C-type lutetium disilicate / HSE06+BSE (remark: doubtful) / E$_b$^exc of the direct-exciton ground state: 1.039 eV / lowest optically allowed excitonic transition energy: 5.497 eV / refractive index at 589 nm including excitonic effects: 1.845 [lab value: Lu2Si2O7 (C2/m): refractive index = 1.74 (Ce-doped)]
Ga$_2$Al$_2$P$_2$AsSb in Pmm2, orthorhombic / PET-MAD-S 1.6+D3(BJ) (machine-learned potential) / speed of sound (longitudinal, polycrystalline): 5.448 km s⁻¹ / transverse elastic wave velocity in the polycrystal: 3.107 km s⁻¹ / Debye temperature derived from elastic moduli: 363.3 K
manganese rhodium arsenide Mn$_3$RhAs in P$\bar{4}$m2, tetragonal / DFT (PBEsol) / mean atomic volume: 16.8 Å³ per atom
tantalum chromium ruthenium nitride Ta$_2$CrRuN$_2$ in P4mm, tetragonal / r2SCAN meta-GGA / near-Fermi-level density of states (DOS, window half-width ≈ 0.4 eV): 0.677 states/eV per atom / highest Γ-point phonon frequency of the simulation cell: 613.8 1/cm / mixing enthalpy with respect to P4/nmm TaCrN and P4/nmm TaRuN: 17.85 meV per atom
Na-Li-Be-Bi compound NaLiBe$_2$Bi$_2$ in P$\bar{3}$m1, trigonal / HSE12 / calculated smallest direct gap: 1.260 eV
Ni-Pt-Pb compound NiPtPb$_2$ in P$\bar{3}$m1, trigonal / DFT-LDA / near-Fermi-level density of states (DOS, window half-width ≈ 0.2 eV): 0.456 states/eV per atom / mean carrier speed at the Fermi energy: 8.267 10⁵ m/s
beryllium cadmium telluride Be$_4$CdTe$_5$ in I$\bar{4}$m2, tetragonal, ε = +1.6% along [001], all other strain components zero / HISS / calculated smallest direct gap: 2.813 eV / total energy per atom referenced to zero strain: 1.915 meV per atom / tension-positive uniaxial stress: 1.559 GPa
MnLaSbO$_6$ in P312, trigonal / MACE-MPA-0 (machine-learned potential) / Voigt–Reuss–Hill shear modulus: 54.90 GPa / Young's modulus (Voigt–Reuss–Hill average): 145.0 GPa / elastic stiffness constant C$_{11}$: 238.0 GPa / elastic stiffness constant C$_{12}$: 111.5 GPa / elastic stiffness constant C$_{13}$: 91.83 GPa / elastic stiffness constant C$_{33}$: 169.6 GPa
Mg-Sc-Al compound Mg$_2$ScAl in P4/mmm, tetragonal / HSE06 hybrid DFT / near-Fermi-level density of states (DOS, window half-width ≈ 0.2 eV): 0.423 states/eV per atom / mean carrier speed at the Fermi energy: 6.606 10⁵ m/s / elastic stiffness constant C$_{11}$: 70.87 GPa / elastic stiffness constant C$_{12}$: 76.38 GPa / elastic stiffness constant C$_{13}$: 31.45 GPa / elastic stiffness constant C$_{33}$: 104.8 GPa
Ga$_3$P$_2$As in I$\bar{4}$m2, tetragonal, ε$_{biax}$ = -2% in the (001) plane / DFT (PBEsol) / mean atomic volume: 20.4 Å³ per atom
Sn5Ge2Si3 in Imm2, -2.4% biaxial strain in the (100) plane / DFT (PBEsol) / mean atomic volume: 26.8 Å³ per atom
Ru$_2$TiCN$_2$ in P$\bar{3}$m1, trigonal / DFT (PBEsol) / in-plane ρλ product: 10.54 10⁻¹⁶ Ω m² / c-axis resistivity–mean free path product: 9.525 10⁻¹⁶ Ω m² / VRH Poisson's ratio: 0.352 / speed of sound (longitudinal, polycrystalline): 7.105 km s⁻¹ / transverse elastic wave velocity in the polycrystal: 3.392 km s⁻¹ / Debye temperature derived from elastic moduli: 535.7 K
Zr3GeO8 in Pmmm / rigid-ion Morse (force field) / mean atomic volume: 12.0 Å³ per atom [lab value: Zr3GeO8 (I-42m): volume = 10.91 Å³/atom (diffraction)]
SnPb$_2$MgSeS$_3$ in Pm, monoclinic / DFT (PBEsol) / Voigt–Reuss–Hill shear modulus: 30.65 GPa / Young's modulus (Voigt–Reuss–Hill average): 78.57 GPa / highest Γ-point phonon frequency of the simulation cell: 232.0 1/cm / mixing enthalpy with respect to P2/m MgPb$_2$SnS$_4$ and P2/m MgPb$_2$SnSe$_4$: 3.068 meV per atom / VRH Poisson's ratio: 0.282 / speed of sound (longitudinal, polycrystalline): 3.976 km s⁻¹
zirconium tin platinum selenide Zr$_2$SnPtSe$_8$ in P3m1, trigonal / rVV10 / elastic stiffness constant C$_{33}$: 38.51 GPa / elastic stiffness constant C$_{44}$: 11.18 GPa / VRH Poisson's ratio: 0.265
Ca2Rh3Li in R-3m / rVV10 / near-Fermi-level density of states (DOS, window half-width ≈ 0.2 eV): 0.878 states/eV per atom / near-E$_F$ spin polarization: -40.07 % / maximum spin magnetic moment on a single atom: 0.279 μB
calcium mercury oxide CaHgO$_2$ in R$\bar{3}$m, rhombohedral, +1.5% uniaxial strain parallel to [11$\bar{2}$0] / r2SCAN meta-GGA / total energy per atom referenced to zero strain: 0.811 meV per atom / tension-positive uniaxial stress: 1.145 GPa
indium gallium nitride In$_3$GaN$_4$ in P$\bar{4}$3m, cubic / DFT (PBEsol) / heat of formation: -0.11 eV atom⁻¹
KN2P in Fd-3m / RPA@r2SCAN / heat of formation: -0.52 eV atom⁻¹
palladium diphosphide (PdP$_2$) in C2/c, monoclinic, using the PdAs$_2$ cell parameters / HSE06 hybrid DFT / calculated E$_{gap}$: 1.01 eV [lab value: unstrained PdP2 (C2/c): band gap = 0.65 eV]
delta-Pd2Al3 in P-3m1, at 3 GPa / DFT-LDA / lowest zone-centre optic mode frequency (negative when imaginary): 156.2 1/cm
Pd-Ni-Cu-Ga compound PdNiCuGa in I$\bar{4}$m2, tetragonal / rMS-RPBEl / heat of formation: -0.38 eV atom⁻¹
YLi$_2$O$_6$I in R$\bar{3}$, rhombohedral, at 4 GPa / r2SCAN meta-GGA / lattice parameter a: 5.080 Å / length of lattice vector c: 15.01 Å / mass density: 4.836 g/cm³ / mean nearest-neighbor separation: 1.917 Å / min. Li–1NN distance: 1.926 Å / distance from lithium to the furthest atom in its first coordination sphere: 1.926 Å
W-Ni compound WNi$_2$ in P6/mmm, hexagonal / r2SCAN+rVV10 / heat of formation: 0.01 eV atom⁻¹